First-principles data

| compound | space group | case | functional | result | experiment |
|---|---|---|---|---|---|
| HfTi2ZrSi4 | Pmmm | - | optB86b-vdW | N(E) within ~0.2 eV of EF 0.534 states/eV per atom | - |
| YHf2Ta intermetallic | Pmm2 | (001)-plane biaxial strain: -2.4% | AM05 | N(E) within ~0.2 eV of EF 1.090 states/eV per atom | - |
| hcp cobalt | P63/mmc | - | LDA | N(E) within ~0.2 eV of EF 0.823 states/eV per atom; degree of spin polarisation around EF -58.28 %; largest single-site spin moment (m_max) 1.591 μ_B | ordered moment 1.71 μB (powder, for Co) |
| AgCuAl4 intermetallic | P4/mmm | - | PBEsol | N(E) within ~0.2 eV of EF 0.306 states/eV per atom | - |
| Zr5C3Si2 | C2/m | external pressure of 3 GPa | PBEsol | N(E) within ~0.2 eV of EF 0.278 states/eV per atom | - |
| tantalum niobium nitride TaNb2N3 | Amm2 | uniaxial [100] strain of +0.75% | PBEsol | N(E) within ~0.2 eV of EF 0.082 states/eV per atom; strain-induced change in total energy 1.334 meV per atom; uniaxial stress (tension positive) 5.685 GPa | - |
| hexagonal divanadium nitride | - | under uniaxial strain of +1% in the [11-20] direction, other dimensions fixed | PBEsol | N(E) within ~0.2 eV of EF 0.560 states/eV per atom; strain-induced change in total energy 1.412 meV per atom; uniaxial stress (tension positive) 4.654 GPa | - |
| AgIn intermetallic | P4/mmm | P4/mmm starting geometry | PBEsol | N(E) within ~0.2 eV of EF 0.335 states/eV per atom; average Fermi velocity 12.30 10⁵ m/s | - |
| tantalum ruthenium nitride TaRuN2 | P3m1 | using the TaNbN2 cell parameters | LDA | N(E) within ~0.2 eV of EF 0.608 states/eV per atom; average Fermi velocity 3.085 10⁵ m/s | - |
| RuNiAl2 intermetallic | P4/mmm | (001)-plane biaxial strain: +0.8% | PBEsol | N(E) within ~0.2 eV of EF 0.350 states/eV per atom; average Fermi velocity 5.278 10⁵ m/s; strain-induced change in total energy 1.669 meV per atom; average in-plane stress (tensile positive) 2.550 GPa | - |
| zirconium titanium germanide ZrTiGe2 | Pmma | [010], [001] shear strain component = +3% | optB86b-vdW | N(E) within ~0.2 eV of EF 0.476 states/eV per atom | - |
| iron cobalt nickel boride Fe2CoNiB4 | Pm | [100], [010] shear strain component = +1.2% | PBEsol | N(E) within ~0.2 eV of EF 0.525 states/eV per atom; degree of spin polarisation around EF -59.69 %; largest single-site spin moment (m_max) 0.709 μ_B; strain-induced change in total energy 0.710 meV per atom; σ_shear 2.472 GPa | - |
| Cu2PdSn | P21/m | -1% biaxial strain in the (001) plane | PBEsol | N(E) within ~0.2 eV of EF 0.358 states/eV per atom; strain-induced change in total energy 1.605 meV per atom; average in-plane stress (tensile positive) -1.722 GPa | - |
| zirconium tungsten aluminum carbide ZrWAlC | P-6m2 | external pressure of 8 GPa | PBEsol | N(E) within ~0.2 eV of EF 0.557 states/eV per atom | - |
| rhenium ruthenium silicide ReRu2Si | Fm-3m | - | PBEsol | N(E) within ~0.2 eV of EF 1.432 states/eV per atom; average Fermi velocity 2.337 10⁵ m/s; degree of spin polarisation around EF 20.14 %; largest single-site spin moment (m_max) 0.389 μ_B | - |
| chromium vanadium oxide CrV3O6 | R3 | - | PBE | N(E) within ~0.2 eV of EF 1.036 states/eV per atom; degree of spin polarisation around EF 6.23 %; largest single-site spin moment (m_max) 2.366 μ_B | - |
| mercury thallium telluride HgTl2Te4 | I-4 | using the HgIn2Te4 cell parameters | PBEsol | N(E) within ~0.2 eV of EF 0.048 states/eV per atom | - |
| rhodium silicide Rh3Si2 | P-3m1 | (0001)-plane biaxial strain: +2% | r2SCAN | N(E) within ~0.2 eV of EF 0.226 states/eV per atom; strain-induced change in total energy 11.56 meV per atom; average in-plane stress (tensile positive) 6.661 GPa | - |
| Ti2GeSi | P4/mmm | external pressure of 8 GPa | LDA (VWN) | N(E) within ~0.2 eV of EF 0.559 states/eV per atom; average Fermi velocity 4.503 10⁵ m/s | - |
| Zr4Al3 intermetallic | P6/mmm | (0001)-plane biaxial strain: +1.2% | PW91 | N(E) within ~0.2 eV of EF 0.513 states/eV per atom | - |
| zirconium tungsten nitride ZrW2N3 | I4/mmm | using the ZrV2N3 cell parameters | r2SCAN | N(E) within ~0.2 eV of EF 0.436 states/eV per atom | - |
| NbReS2Se2 | P-6m2 | -1% uniaxial strain along [1-100] | r²SCAN+D3(BJ) | N(E) within ~0.2 eV of EF 0.668 states/eV per atom; strain-induced change in total energy 0.420 meV per atom; uniaxial stress (tension positive) -0.863 GPa | - |
| Mg4CePtAg2 | R-3m | -1.5% uniaxial strain along [11-20] | PBE | N(E) within ~0.2 eV of EF 1.551 states/eV per atom; degree of spin polarisation around EF 63.50 %; largest single-site spin moment (m_max) 0.901 μ_B | - |
| lanthanum nickel phosphide LaNi2P2 | I4/mmm | - | r²SCAN+rVV10 | N(E) within ~0.2 eV of EF 0.367 states/eV per atom | - |